{"compound": "NiAuIn2", "space_group": "Fm-3m", "method": "DFT-r2SCAN", "volume [Å³ per atom]": 17.6}
{"compound": "Au32O", "space_group": "Pm-3m", "system": "spin polarization neglected", "method": "DFT-r2SCAN", "volume [Å³ per atom]": 17.4}
{"compound": "NdRhCl", "space_group": "R-3m", "method": "rev-vdW-DF2", "volume [Å³ per atom]": 25.1}
{"compound": "Sr24V15O60(PO4)", "space_group": "R3m", "method": "DFT-r2SCAN", "volume [Å³ per atom]": 14.0}
{"compound": "niobium diselenide (NbSe2)", "space_group": "P-6m2", "method": "r2SCAN+D4", "volume [Å³ per atom]": 22.7, "experiment": "volume = 22.24 Å³/atom (diffraction)"}
{"compound": "Ho4RhGa12", "space_group": "Im-3m", "method": "DFT-r2SCAN", "volume [Å³ per atom]": 18.1}
{"compound": "V5Ga2B2C", "space_group": "R-3m", "method": "DFT-r2SCAN", "volume [Å³ per atom]": 11.6}
{"compound": "Zr5CuIn3", "space_group": "P-62m", "method": "DFT-r2SCAN", "volume [Å³ per atom]": 21.5}
{"compound": "Nb2MoO6", "space_group": "P-31m", "method": "r2SCAN+rVV10", "volume [Å³ per atom]": 11.6}
{"compound": "Ta16GeC8As7", "space_group": "P-6m2", "method": "DFT-r2SCAN", "volume [Å³ per atom]": 14.2}
{"compound": "Zr2RhCu", "space_group": "P2_1/m", "method": "r2SCAN+rVV10", "volume [Å³ per atom]": 17.7}
{"compound": "Sc2MoO6", "space_group": "P4_2/mnm", "method": "r2SCAN+rVV10", "volume [Å³ per atom]": 11.6}
{"compound": "half-Heusler MgAuSn", "method": "r2SCAN+rVV10", "volume [Å³ per atom]": 22.0, "experiment": "volume = 21.95 Å³/atom (diffraction)"}
{"compound": "VZn8Si7Sb16", "space_group": "I-4", "system": "spin polarization neglected", "method": "HSEsol", "volume [Å³ per atom]": 26.8}
{"compound": "Mg8Tl", "space_group": "C2/m", "method": "DFT-r2SCAN", "volume [Å³ per atom]": 22.5}
{"compound": "potassium metathioborate (KBS2)", "space_group": "R-3c", "method": "DFT-r2SCAN", "volume [Å³ per atom]": 24.9, "experiment": "volume = 24.41 Å³/atom (diffraction)"}
{"compound": "LaBr2F", "space_group": "P6_3/mmc", "method": "DFT-r2SCAN", "volume [Å³ per atom]": 28.1}
{"compound": "chalcopyrite BeSnAs2", "space_group": "I-42d", "method": "DFT-r2SCAN", "volume [Å³ per atom]": 22.2}
{"compound": "Zr5Pb3Te", "space_group": "P6_3/mcm", "method": "DFT-r2SCAN", "volume [Å³ per atom]": 23.3}
{"compound": "SrCa3Hf4O12", "space_group": "Pm", "method": "DFT-r2SCAN", "volume [Å³ per atom]": 12.9}
{"compound": "ScCo3Al2", "space_group": "P-3m1", "method": "DFT-PBEsol", "volume [Å³ per atom]": 12.3}
{"compound": "Li3RuO4", "space_group": "P2/c", "method": "DFT-r2SCAN", "volume [Å³ per atom]": 8.9, "experiment": "volume = 8.96 Å³/atom (293 K, diffraction)"}
{"compound": "Pd16B3", "space_group": "C2/c", "method": "DFT-r2SCAN", "volume [Å³ per atom]": 13.9}
{"compound": "TiTaSe4", "space_group": "P2/m", "method": "r2SCAN+rVV10", "volume [Å³ per atom]": 22.1}
{"compound": "triclinic nickel metavanadate", "method": "r2SCAN+U", "volume [Å³ per atom]": 10.9, "experiment": "volume = 10.88 Å³/atom (diffraction)"}
{"compound": "Pt2Sc2O7", "space_group": "Fd-3m", "method": "DFT-HSE06", "volume [Å³ per atom]": 10.8}
{"compound": "CeCuIn", "space_group": "P-62m", "method": "DFT-r2SCAN", "volume [Å³ per atom]": 22.7}
{"compound": "ScNi2Sb2", "space_group": "P4/nmm", "method": "DFT-r2SCAN", "volume [Å³ per atom]": 18.7}
{"compound": "Sr2Ta5O9", "space_group": "P4/mmm", "method": "r2SCAN+rVV10", "volume [Å³ per atom]": 12.8}
{"compound": "theta-CuGa2", "space_group": "P4/mmm", "method": "DFT-r2SCAN", "volume [Å³ per atom]": 15.2, "experiment": "volume = 15.59 Å³/atom (diffraction)"}
{"compound": "Mg8Rh4B", "space_group": "Fd-3m", "method": "DFT-r2SCAN", "volume [Å³ per atom]": 17.2}
{"compound": "LaY7Cr8Te8O48", "space_group": "P-1", "method": "r2SCAN+U", "volume [Å³ per atom]": 12.4}